{"compound": "NaBaSb", "space_group": "P-62m, no. 189", "method": "DD-r²SCANH with spin-orbit coupling", "calculated electronic band gap [eV]": 1.52}
{"compound": "YMn3B2", "space_group": "P6/mmm", "method": "DFT (r2SCAN)", "magnetic energy difference ΔE = E_other − E_FM (lowest-energy other order) [meV per magnetic atom]": 44}
{"compound": "YMnFeSi2", "space_group": "I-4m2", "method": "DFT (r2SCAN)", "ΔH_f [eV/atom]": -0.61}
{"compound": "Mn2CoH7", "space_group": "C2", "method": "DFT (r2SCAN)", "total magnetic moment per atom [μB per atom]": 0.00}
{"compound": "SiCH6Br2", "space_group": "P-1, no. 2", "method": "r²SCAN+D4", "total magnetic moment per atom [μB per atom]": 0.00}
{"compound": "Mn2F5", "space_group": "C2/m, no. 12", "method": "PBEsol+U", "electronic dielectric constant": 3.85, "lowest optical phonon frequency at Γ [cm^-1]": 42, "highest Γ-point phonon frequency including LO–TO splitting [cm^-1]": 631}
{"compound": "KErTe2", "space_group": "R-3m, no. 166", "measured": "volume = 34.06 Å³/atom (diffraction)", "method": "DFT (r2SCAN)", "average volume per atom [Å3/atom]": 35.0}
{"compound": "ThNbAsH", "space_group": "P4/nmm, no. 129", "method": "DFT (r2SCAN)", "total magnetic moment per atom [μB per atom]": 0.00}